Calculated properties

According to r2SCAN, orthorhombic Au3NbSe2S2 [Cmm2, no. 35] has an electron effective mass m* of 0.23 m_0.
According to PBE+D3(BJ), a sheet of WTeS [C2/m] (2 layers) has an EA of 3.67 eV.
At the r2SCAN level, a nanosheet of Y2C2IBr shows a D(E) averaged from about 0.4 eV below to about 0.4 eV above EF of 0.249 states/eV per atom.
According to PBE, the rhombohedral MgZnO2 (10-10) surface [R-3m, no. 166] (film thickness 4.4 Å) has an EA of 3.28 eV.
According to vdW-DF2, the (11-20) surface of Li2ZrMoO6 [R-3] (5.1 Å film) has an EA of 3.74 eV.
According to PBE, a film with its surfaces parallel to the (11-20) planes of TaN (around 7 Å in thickness) has a cell parameter a of 2.898 Å, a b lattice parameter of 5.110 Å, a nearest-neighbor distance averaged over all atoms of 2.151 Å and a thickness d from the bottommost to the topmost atom of 5.718 Å.
At the LDA level, the trigonal CdHgSTe (11-20) surface [P3m1, no. 156] (film thickness 8.7 Å) shows a surface energy per unit area of 0.24 J m⁻².
As measured, NaBr (Fm-3m) has a volume of 26.65 Å³/atom (305 K, diffraction). According to PBE, rock-salt NaBr [Fm-3m] has an average volume per atom of 27.5 Å³/atom.
At the r²SCAN+rVV10 level, the monoclinic GeSiN2O (010) surface [Cm, no. 8] (film thickness 7.5 Å) shows an EA of 4.60 eV.
According to optB88-vdW, Ga_Pt (site 5 of 5) in orthorhombic Pt10In2AsP [Pmmm, no. 47] (10% Ga-doped) has a D(E) averaged from about 0.4 eV below to about 0.4 eV above EF of 0.331 states/eV per atom.
At the EAM (force field) level, trigonal CoNiCu2Al6 [P3m1, no. 156] shows a Hill shear modulus of 12.92 GPa, an E_VRH of 36.97 GPa, an elastic stiffness coefficient c11 of 107.4 GPa, an elastic stiffness coefficient c12 of 97.18 GPa, an elastic stiffness coefficient c13 of 64.56 GPa and an elastic stiffness coefficient c33 of 130.1 GPa.
According to PET-OMAD-S (machine-learned potential), zincblende SiGe has a Debye temperature from elastic wave velocities of 409.8 K.
At the HSE06@PBE level, tetragonal K4SeS [P4/mmm, no. 123] shows a calculated energy gap of 2.99 eV.
At the PBEsol level, monoclinic InGaSb2 [C2, no. 5] shows an average volume per atom of 31.5 Å³/atom.
At the optB86b-vdW level, a neutral Si vacancy (4-fold site) in GeSi5N8 [R-3m] (28-atom cell) shows a calculated largest energy gap near the Fermi level of 2.191 eV and a calculated gap between the highest occupied and lowest unoccupied levels of 0.000 eV.
At the MACE-MPA-0 (machine-learned potential) level, trigonal BaCaGa4P4 [P-3m1, no. 164] shows a ΔHf of -0.66 eV/atom.
According to PBEsol, the zincblende BN (110) surface (film thickness 7.6 Å) has a nearest-neighbor distance averaged over all atoms of 1.510 Å, a vertical distance between the film's topmost and bottommost nuclei of 6.369 Å and a shortest interatomic contact of 1.454 Å.
According to PBE+rVV10L, a neutral Ni vacancy in HfNiSi [I-4m2] (under -0.75% of biaxial strain in the (001) plane (on the ordered crystal's own axes), 24-atom cell, from the pure elements) (remark: doubtful: it includes the strain energy of another functional's geometry) has an E_form of 1.73 eV.
According to r2SCAN, a nanosheet of monoclinic TiSn2Se6 [C2/m, no. 12] (number of layers: 2) has a calculated energy gap of 0.00 eV.
At the vdW-DF-C09 level, V_W^{×} (next to 3 Se and 3 Te) in trigonal W2Mo2SeTe7 [P3m1, no. 156] (cell size N_atoms = 36) (remark: doubtful: the moment doesn't fit the electron count, so bands are partly filled on this k-mesh) shows a total spin moment per cell of 0.866 μB and a largest single-site spin moment (m_max) of 0.178 μB.
According to HSE06, the rhombohedral PbCdSeTe (11-20) surface [R3m, no. 160] (film thickness 6.5 Å) has a calculated energy gap of 2.28 eV.
At the PW91 level, V_O^{×} (site 6 of 6) in orthorhombic Hf3ZrO8 [Pmm2, no. 25] (24-atom supercell, referenced to the pure elements) (remark: doubtful: it includes the strain energy of another functional's geometry) shows an E_form of 6.05 eV.
Experiment gives bulk ZnO (P63mc) a band gap of 3.35 eV (300 K). At the PBEsol level, the ZnO (10-10) surface (film thickness 8.5 Å) shows a calculated energy gap of 1.20 eV.
According to r²SCAN+rVV10, C_i^{×} in tetragonal Fe3Co2Al [P4/mmm, no. 123] (cell size N_atoms = 24) has a D(E) averaged from about 0.4 eV below to about 0.4 eV above EF of 0.571 states/eV per atom, a spin polarization near the Fermi level of -50.04 %, a total spin moment per cell of 43.54 μB and a largest single-site spin moment (m_max) of 2.901 μB.
According to r2SCAN, Ag_Au (13-fold site) in cubic Au5Cd8 [I-43m, no. 217] (1 of 10 replaced) (remark: doubtful) has a D(E) averaged from about 0.4 eV below to about 0.4 eV above EF of 0.206 states/eV per atom.
At the PBEsol level, the rhombohedral PbSnSSe (11-20) surface [R3m, no. 160] (film thickness 6.3 Å) shows a nearest-neighbor distance averaged over all atoms of 2.638 Å, a vertical distance between the film's topmost and bottommost nuclei of 4.110 Å and a shortest interatomic contact of 2.422 Å.
According to PBE+D3(BJ), V_Se^{×} (site 1 of 3) in trigonal SnSSe [P3m1, no. 156] (36-atom supercell, referenced to the pure elements) has an E_form of 1.29 eV.
Experimentally, bulk LaO (NaCl type, Fm-3m) has a band gap of 0 eV (metallic, no gap). According to PBEsol, the cubic LaO (110) surface [Fm-3m, no. 225] (film thickness 3.6 Å) has a calculated energy gap of 0.00 eV.
According to PET-OMat-S (machine-learned potential), CuAu-ordered Ga2SbAs [P-4m2, no. 115] has an average volume per atom of 26.9 Å³/atom.
At the PBE level, a neutral Pt vacancy in fluorite-type PtSn2 [Fm-3m] (24-atom cell) (remark: doubtful) shows a D(E) averaged from about 0.4 eV below to about 0.4 eV above EF of 0.388 states/eV per atom.
At the r2SCAN level, Zn_Co (next to 6 Co, 1 Ge and 6 Si) in rhombohedral Co4GeSi3 [R3, no. 146] (1 of 16 replaced) shows a cell parameter a of 6.284 Å, a c-axis lattice parameter of 7.781 Å, an average of the 13 shortest interatomic distances from the doping site of 2.594 Å and a change in cell volume per atom of 1.837 %.
According to revPBE, the rhombohedral NaBiS2 (11-20) surface [R-3m, no. 166] (film thickness 8.1 Å) has an ionization potential of 4.75 eV.